Within r²SCAN, hexagonal SrTiGa4 [No. 191] (remark: doubtful: it includes the strain energy of another functional's geometry) is found to have an E_form of -0.38 eV per atom.
tetragonal SrCa2F6 [No. 139] (ε_biax = +1% in the (001) plane) was studied in PBE (remark: without LO-TO splitting), where its highest Γ-point phonon frequency equals 384 cm^-1.
trigonal Sn2TiSe3Te3 [No. 156] was studied in PBE+D3(BJ), where its crystallographic density Dx equals 6.396 g/cc, its average nearest-neighbor distance equals 2.753 Å, its lattice constant a equals 3.829 Å, its unit cell dimension c equals 18.50 Å and its mean distance d_avg of the 6 nearest atoms from the Ti site equals 2.695 Å.
tetragonal BaNiS2 [No. 129] (uniaxially strained by +2% along [001]) was studied in PBE, where its lattice constant a equals 4.412 Å, its unit cell dimension c equals 9.164 Å, its crystallographic density Dx equals 4.843 g/cc, its average nearest-neighbor distance equals 2.538 Å, its shortest Ni–neighbor distance in the first coordination shell equals 2.338 Å and its first-shell Ni bond distance (max.) equals 2.338 Å. As measured, unstrained BaNiS2 (tetragonal layered, edge-sharing NiS5 pyramids, P4/nmm) has a = 4.44, c = 8.897 Å (single crystal, single-crystal x-ray diffraction). As measured, unstrained BaNiS2 (tetragonal, P4/nmm) has a density of 4.93 g/cm³ (single crystal, from cell volume, X-ray).
Within PBEsol, tetragonal ordered Ga0.8Al0.2Sb0.2As0.8 [No. 119] is found to have a direction-averaged hole mass mh (harmonic mean) of 0.074 m_e.
antiperovskite MgCNi3 was studied in LDA, where its theoretical energy band gap equals 0.00 eV. As measured, it has a band gap of 0 eV (a metal, no gap).
Within PET-OMat-S (machine-learned potential), Zn2SSe [P-4m2] (-1.2% uniaxial strain along [001]) is found to have a volume per atom of 21.8 Å3/atom.
Within PBE, ZnSiN2 [R-3m] (+3.6% shear strain between [0001] and [11-20]) is found to have a direction-averaged hole mass mh (harmonic mean) of 0.664 m_e.
Within PBEsol, monoclinic LaCuS2 [No. 14] (under 16 GPa pressure) is found to have a lattice constant a of 5.881 Å, a unit-cell parameter b of 7.053 Å, a unit cell dimension c of 6.583 Å, a crystallographic density Dx of 6.540 g/cc, an average nearest-neighbor distance of 2.350 Å and a shortest S–neighbor distance in the first coordination shell of 2.200 Å. When LaCuS2 (monoclinic, P21/c) at ambient pressure is measured, the density is 5.29 g/cm³ (single crystal, directly measured density). When LaCuS2 (P21/c) is measured, a = 6.619, b = 7.31, c = 6.926 Å (diffraction, on the paper's own axes).
Within MS2, delta3-molybdenum mononitride (uniaxially strained by -3% along [0001]) is found to have a N(E) within ~0.4 eV of EF of 0.357 states/eV per atom.
Within PET-OMAD-S (machine-learned potential), Ga8As5Sb3 [Cm] is found to have an E_form of -0.22 eV per atom.
A freestanding sheet of ordered MoSe0.5S1.5 (under an in-plane biaxial strain of +1.6%) was studied in PW91, where its electron affinity χ equals 4.49 eV.
Within PBE+D3(BJ), In2TeSe [R3m] is found to have a lattice constant a of 4.187 Å, a unit cell dimension c of 25.39 Å, a crystallographic density Dx of 5.638 g/cc and an average nearest-neighbor distance of 2.756 Å.
Within CHGNet 0.3.0 (machine-learned potential), tetragonal ScSr2VO6 [No. 123] is found to have a volume per atom of 12.8 Å3/atom.
orthorhombic TaHf2WO8 [No. 35] was studied in SevenNet-l3i5 (machine-learned potential) (remark: without LO-TO splitting), where its highest Γ-point phonon frequency equals 749 cm^-1.
triclinic CuC2N2S2 [No. 2] was studied in PBE+D3(BJ), where its N(E) within ~0.2 eV of EF equals 0.247 states/eV per atom.